{"formula": "Ni7PdSi8", "sg": "Cm", "xc": "MACE-MPA-0 (machine-learned potential)", "ΔHf [eV per atom]": -0.50}
{"formula": "Cs2MgP2Sn", "sg": "P-4m2", "xc": "r2SCAN", "ΔHf [eV per atom]": -0.44}
{"formula": "ordered Sn0.5Ge0.5O2", "sg": "Cm", "xc": "DD-r2SCANH", "computed smallest direct gap [eV]": 4.275}
{"formula": "Cu4Ca2SiGeS8", "sg": "Amm2", "xc": "MS1", "remark": "doubtful: it includes the strain energy of another functional's geometry", "ΔHf [eV per atom]": -0.81}
{"formula": "C10H5FN2", "sg": "P-1", "case": "at 1.5 GPa", "xc": "PBEsol+D3", "computed bandgap energy [eV]": 2.08}
{"formula": "NiPtSi4", "sg": "P2_12_12", "xc": "TM", "mean density of states in a window of roughly ±0.4 eV centred on EF [states/eV per atom]": 0.334}
{"formula": "Al2CaHg2Mg", "sg": "P-3m1", "xc": "HSEsol", "computed bandgap energy [eV]": 0.00}
{"formula": "Sb", "sg": "Fm-3m", "xc": "WC", "mean density of states in a window of roughly ±0.2 eV centred on EF [states/eV per atom]": 0.717, "average Fermi velocity [10⁵ m/s]": 13.50}
{"formula": "C4Nb4Ti", "sg": "I4/m", "xc": "PET-MAD-S 1.6 (machine-learned potential)", "average volume per atom [Å3/atom]": 12.3}
{"formula": "CaGa6Ni", "sg": "P4/mmm", "xc": "r2SCAN", "lowest zone-center optical phonon frequency (negative if imaginary) [1/cm]": 60.36}
{"formula": "CSbV2", "sg": "P6_3/mmc", "case": "+1.5% (0001) biaxial strain", "xc": "PBEsol+DMFT", "largest persistent d-electron local moment in the paramagnet [μ_B]": 0.263, "maximum equal-time d-shell moment [μ_B]": 1.832, "quasiparticle mass renormalization": 1.272}
{"formula": "C4H5BrN2O", "sg": "P-1", "case": "at p = 1 GPa", "xc": "rVV10", "lowest zone-center optical phonon frequency (negative if imaginary) [1/cm]": 40.04}
{"formula": "B4N5Sc", "sg": "I-4", "xc": "PBEsol", "volumetric mass density [g/cc]": 3.692, "nearest-neighbor distance averaged over all atoms [Å]": 1.611, "a-axis length [Å]": 5.983, "unit cell dimension c [Å]": 3.976, "average Sc-site bond length (4 nearest neighbors) [Å]": 2.007}
{"formula": "C36H32O4", "sg": "P-1", "case": "at p = 3 GPa", "xc": "HSE06+D3(BJ)", "computed bandgap energy [eV]": 4.13}
{"formula": "Y3AgO", "sg": "P4/mbm", "xc": "PET-OMat-S (machine-learned potential)", "average volume per atom [Å3/atom]": 21.5}
{"formula": "cubic stannic oxide", "sg": "Pa-3", "case": "shear strain of +1.12% between the [110] and [001] directions", "xc": "GW (G0W0@r2SCAN)", "computed bandgap energy [eV]": 2.65, "observed": "unstrained SnO2 (phase not stated): band gap 3.5 eV (before swift heavy ion irradiation)"}
{"formula": "Ag3PtZn", "sg": "Cm", "xc": "PBEsol", "average volume per atom [Å3/atom]": 15.7}
{"formula": "C5H5NO3S", "sg": "P21/c", "case": "at 3 GPa", "xc": "PBEsol+D3", "computed bandgap energy [eV]": 2.63}
{"formula": "rutile titania", "sg": "P4_2/mnm", "xc": "PBEsol", "average volume per atom [Å3/atom]": 10.4, "observed": "volume 10.39 Å³/atom (diffraction)"}
{"formula": "LaO6Rh2", "sg": "P-31m", "case": "+2.4% (10-10) biaxial strain", "xc": "r2SCAN", "unit cell dimension c [Å]": 5.261, "volumetric mass density [g/cc]": 5.969, "nearest-neighbor distance averaged over all atoms [Å]": 2.022, "shortest La–neighbor distance in the first coordination shell [Å]": 2.445, "d_max from La to its first coordination shell [Å]": 2.482, "perpendicular strain ε⊥ along the (10-10) normal [%]": -2.541}
{"formula": "ordered In0.4Al0.6P0.2As0.8", "sg": "Imm2", "case": "+2% (001) biaxial strain", "xc": "GW (G0W0@HSE06)", "computed smallest direct gap [eV]": 1.974}
{"formula": "Ni2Np", "sg": "R-3m", "xc": "PBEsol+SOC", "mean density of states in a window of roughly ±0.4 eV centred on EF [states/eV per atom]": 1.913, "largest atomic spin magnetic moment [μ_B]": 2.830, "largest magnitude of the atomic orbital moment μL [μ_B]": 2.022}
{"formula": "defect chalcopyrite manganese selenogallate", "case": "uniaxial strain ∥ [001]: -0.5%", "xc": "HSE06", "largest atomic spin magnetic moment [μ_B]": 4.494, "median optical excitation energy [eV]": 6.358, "strain energy [meV per atom]": 0.056, "uniaxial tensile stress (negative in compression) [GPa]": -0.156, "observed": "unstrained MnGa2Se4 (I-4): ordered moment 4.8 μB (for Mn, neutron powder diffraction at 4.2 and 3 K)"}
{"formula": "Ga4Al4Te3SeS4", "sg": "P3m1", "case": "-4.5% uniaxial strain along [11-20]", "xc": "GLLB-SC", "computed bandgap energy [eV]": 1.03}